We ran r²SCAN on In2CuGeO6 [P-6m2, hexagonal] and found that its net moment is 0.1 μB per atom.
We ran MACE-MPA-0 (machine-learned potential) on NiCoSi2 [Pmc21, orthorhombic] and found that its volume is 12 Å³ per atom.
Measurements on Ru (P63/mmc) find a shear modulus of 190.9 GPa (single crystal, 295 K). Measurements on Ru (hcp, P63/mmc) find a Young's modulus of 413.8 GPa. We ran LDA on fcc Ru and found that its density of states within about 0.2 eV of the Fermi level is 1.045 states/eV per atom, its mean Fermi velocity is 7.042 10⁵ m/s, its shear modulus (Hill average) is 205.0 GPa, its Young's modulus (Hill average) is 515.9 GPa, its elastic constant C11 is 533.4 GPa and its elastic constant C12 is 267.1 GPa.
We ran revTPSS on Hf2CN [P4/mmm] (-1.6% biaxial strain in the (001) plane) and found that its density of states within about 0.2 eV of the Fermi level is 0.213 states/eV per atom, its mean Fermi velocity is 9.188 10⁵ m/s and its mean in-plane stress, positive in tension is -11.65 GPa.
When NiTiGe2 [Pmn21, orthorhombic] (uniaxially strained by -0.75% along [100]) is calculated with GGA-PBEsol, the longest distance from Ti to its first shell of neighbours is 2.650 Å and the mean transverse strain is 0.330 %.
When Sn2Cu3Ag3 [Pmm2, orthorhombic] is calculated with LDA, the bulk modulus is 118 GPa.
We ran r²SCAN on a 2D form of Na2H6SnSe6 and found that its calculated band gap is 2.4 eV.
Experimentally, unstrained ZnTe (F-43m) has a volume of 28.22 Å³/atom (diffraction). We ran LDA on cubic ZnTe (under biaxial strain of +2% in the (111) plane) and found that its volume is 27 Å³ per atom.
We ran SevenNet-l3i5 (machine-learned potential) on AlGaAu [F-43m, cubic] and found that its lowest optical phonon at the zone centre (negative if imaginary) is 119.6 cm⁻¹.
When BiK2SbS4 [C2/m, monoclinic] is calculated with GGA-PBEsol, the lowest optical phonon at the zone centre (negative if imaginary) is 32.16 cm⁻¹.
We ran GGA-PBEsol on B3AsSb2 [I-4m2] and found that its volume is 16 Å³ per atom.
When 10H-ZnS [P63mc] (+3% uniaxial strain along [11-20]) is calculated with GGA-PBEsol, the energy relative to the unstrained cell is 4.597 meV/atom and the uniaxial stress, positive in tension is 2.714 GPa.